{"compound": "R-Nb2O5", "method": "r2SCAN", "calculated band gap [eV]": 2.6, "experimental value": "Nb2O5 (phase not stated): band gap = 3.4 eV (approximate)"}
{"compound": "HfTaMoSi6", "space_group": "P2", "system": "biaxially strained by +3.6% in the (100) plane", "method": "PBEsol", "lattice parameter a [Å]": 4.733, "b-axis lattice constant [Å]": 6.803, "unit-cell edge length c [Å]": 4.946, "density ρ [g/cm³]": 7.558, "mean NN distance [Å]": 2.626, "d_min(Hf–first shell) [Å]": 2.707}
{"compound": "B4N3P", "space_group": "Imm2", "method": "PBE+D3(BJ)", "effective mass of electrons [mₑ]": 0.34}
{"compound": "Mo2Se3Te", "space_group": "P3m1", "system": "biaxially strained by -0.5% in the (0001) plane", "method": "LDA", "calculated band gap [eV]": 0.5, "experimental value": "Mo2Se3Te (alloy, P63/mmc): optical gap = 1.42 eV (1 layer, photoluminescence peak)"}
{"compound": "MoTe2", "system": "free-standing 2D crystal, biaxially strained in plane by +1%", "method": "MS2", "ionisation energy [eV]": 5.0}
{"compound": "Rb2K3Cl5", "space_group": "C2/m", "system": "biaxially strained by +1.2% in the (010) plane", "method": "WC", "direction-averaged hole mass mh (harmonic mean) [mₑ]": 1.311, "strain energy per atom [meV per atom]": 0.971, "avg. in-plane stress (+ = tension) [GPa]": 0.464}
{"compound": "rhombohedral B13C2", "system": "biaxially strained by -0.75% in the (10-10) plane", "method": "r2SCAN+rVV10", "near-Fermi-level density of states (DOS, window half-width ≈ 0.4 eV) [states/eV per atom]": 0.194}
{"compound": "Ba3HfZr2O9", "space_group": "P4/mmm", "method": "SevenNet-l3i5 (machine-learned potential)", "remark": "without LO-TO splitting", "ω_max(Γ) [cm^-1]": 696}
{"compound": "AgCuCl2", "space_group": "P3m1", "system": "+3.6% biaxial strain in (0001), no Poisson relaxation", "method": "r2SCAN", "remark": "doubtful", "direction-averaged hole mass mh (harmonic mean) [mₑ]": 1.318}
{"compound": "K4FeNi3F12", "space_group": "Cmmm", "method": "PBE+U", "formation energy per atom [eV/atom]": -2.7}
{"compound": "InGa3N3Sb", "space_group": "Pmm2", "method": "PBE", "volume per atom [Å³/atom]": 16}
{"compound": "TiTaSi4", "space_group": "C2/m", "method": "PBEsol", "lattice parameter a [Å]": 13.58, "b-axis lattice constant [Å]": 3.525, "unit-cell edge length c [Å]": 7.166, "density ρ [g/cm³]": 6.603, "mean NN distance [Å]": 2.492, "interaxial angle β in the conventional cell [degrees]": 90.07}
{"compound": "ZrCo6Ge3Si3", "space_group": "P-6m2", "system": "at 1.5 GPa", "method": "MS2", "near-Fermi-level density of states (DOS, window half-width ≈ 0.4 eV) [states/eV per atom]": 0.469}
{"compound": "Pb3Ge13", "space_group": "P3m1", "method": "PBEsol", "remark": "doubtful: it includes the strain energy of another functional's geometry", "formation energy per atom [eV/atom]": 0.2}
{"compound": "AlB7N6Sb2", "space_group": "Pm", "method": "PBEsol+D3(BJ)", "near-Fermi-level density of states (DOS, window half-width ≈ 0.4 eV) [states/eV per atom]": 0.135}
{"compound": "Mo2SSe3", "space_group": "P3m1", "system": "biaxially strained by +2% in the (0001) plane", "method": "PBEsol", "calculated smallest valence-to-conduction band gap at the same k-point [eV]": 0.933}
{"compound": "W2S3Se", "system": "free-standing 2D crystal, +1.5% uniaxial strain along the shortest lattice vector, other dimensions fixed", "method": "PBEsol", "remark": "doubtful", "conduction band minimum below the vacuum level [eV]": 3.6}
{"compound": "2H-Si", "method": "PET-OMAD-S (machine-learned potential)", "C44 [GPa]": 41.03}
{"compound": "KMnH3", "space_group": "Pm-3m", "method": "r2SCAN", "volume per atom [Å³/atom]": 12}
{"compound": "Cu2CoAl", "space_group": "P3m1", "method": "PBEsol", "density ρ [g/cm³]": 7.482, "mean NN distance [Å]": 2.471, "lattice parameter a [Å]": 2.613, "unit-cell edge length c [Å]": 7.998, "average of the 12 shortest interatomic distances from the Cu site [Å]": 2.573}
{"compound": "tau-MnAl", "space_group": "P4/mmm", "method": "r2SCAN", "near-Fermi-level density of states (DOS, window half-width ≈ 0.2 eV) [states/eV per atom]": 0.483, "Fermi-surface average of vF [10⁵ m/s]": 5.260, "spin polarization near the Fermi level [%]": -46.04, "largest local spin magnetic moment μ_spin [μB]": 2.648, "experimental value": "MnAl (τ, P4/mmm): ordered moment = 1.94 μB (for Mn)"}
{"compound": "Li4CaCdGe2", "space_group": "R-3m", "method": "PBEsol", "near-Fermi-level density of states (DOS, window half-width ≈ 0.2 eV) [states/eV per atom]": 0.242}
{"compound": "MgCdPI", "space_group": "P3m1", "system": "+0.5% biaxial strain in the (0001) plane", "method": "PBE+D3(BJ)", "remark": "without LO-TO splitting", "ω_max(Γ) [cm^-1]": 398}
{"compound": "WMo3Te8", "space_group": "Pm", "system": "at 4 GPa", "method": "PBE+D3(BJ)", "volume per atom [Å³/atom]": 23}